Calculated properties

compound  space group  case  method  remark  theoretical band gap [eV]  measured
Rh<sub>2</sub>Ti  Cmmm  +1% equibiaxial strain in (001), other strain components zero  HSE06  -  0.0  -
magnesium telluride  P4/nmm  -  rev-vdW-DF2  -  1.7  MgTe (F-43m): band gap 3.5 eV (quoted in the Experimental column of Table 1)
IrRuY  Imma  (001)-plane biaxial strain: +1.5%  PBEsol+DMFT  -  0.0  -
CdZnS2  R3m  +4.5% shear strain between [0001] and [11-20]  HSE06  -  2.4  -
Pd<sub>3</sub>Sc<sub>2</sub>Mg  P4/mmm  +3.6% strain applied along the [110] axis  PBEsol+DMFT  -  0.0  -
niobium monoxide  R-3m  -  SOGGA  -  0.0  NbO (NaCl type, Pm-3m): band gap 0 eV (a metal, no gap)
rubidium aluminum molybdate  P-3m1  -  MVS  -  4.5  -
AlGa<sub>6</sub>Sb<sub>7</sub>  R3m  -  HSE06  -  0.8  -
Hf<sub>2</sub>Si<sub>3</sub>C<sub>5</sub>  I-4m2  -  HSE06  doubtful  0.4  -
Ba3SrTa2O9  P-3m1  -  DD-PBE0  -  5.6  -
ZrHfPb<sub>2</sub>O<sub>6</sub>  P1  -  HLE16  -  3.9  -
Cu2CdPbS2Se2  Fmm2, no. 42  at the lattice parameters of Cu2CdVS2Se2  r2SCAN  -  0.0  -
ScAlN2  P3m1  +2% biaxial strain in the (11-20) plane  PBEsol  -  3.1  -
bismuth oxyselenide  I4/mmm  -  r2SCAN  -  0.8  -
HAlO2  R3m  -  PBEsol  -  5.8  -
AuRhO2  R-3m  on the lattice of AuCoO2  r2SCAN  doubtful: two programs disagree under PBEsol  0.7  -
In7PAs6  R3m  -  HISS  -  0.9  -
Mn<sub>2</sub>SrBa<sub>2</sub>O<sub>8</sub>  R-3m  (0001)-plane biaxial strain: -0.75%  HSE06  -  3.4  -
Sc2Al2GeO8  C2/m  -  HSE06  -  5.4  -
WInN<sub>3</sub>  P2<sub>1</sub>/m  -  HSE06  -  2.1  -
MnPt  P4/mmm  (110)-plane biaxial strain: +2.25%  HSEsol  -  0.0  unstrained MnPt (P4/mmm): band gap 0 eV (metallic, no gap)
In3Ga2P2As3  C2  on the lattice of In3Ga2P2Sb3  TASK  -  0.4  -
Cs2KAt3  P-3m1  -  PBEsol0  -  4.5  -
bismuth ferrite  Pm  -  LAK  not the ground state  1.3  -
Zn<sub>4</sub>Cu<sub>3</sub>Ti  P4/mmm  -  HSE06  -  0.0  -
Ta2ZrWC3  R3m  on the lattice of Ta2NbWC3  optB88-vdW  -  0.0  -
lead titanate  Imma  -  mTASK  -  2.8  -
CoPt3Al4  R3  at 4.5 GPa  r2SCAN+rVV10  -  0.0  -
tin carbide  P4<sub>2</sub>/mnm  -  r2SCAN+SOC  -  1.2  -
Nb<sub>4</sub>CN<sub>3</sub>  P-3m1  -  r2SCAN  -  0.0  -
cadmium thioaluminate  I-4  with the lattice vectors of CdAl<sub>2</sub>Se<sub>4</sub>  HSE06  -  3.3  unstrained CdAl2S4 (tetragonal, I-4): band gap 4.2 eV (approximate)
Sc<sub>2</sub>Mg<sub>2</sub>N<sub>2</sub>SO  I4/mmm  -  HSE06  -  2.0  -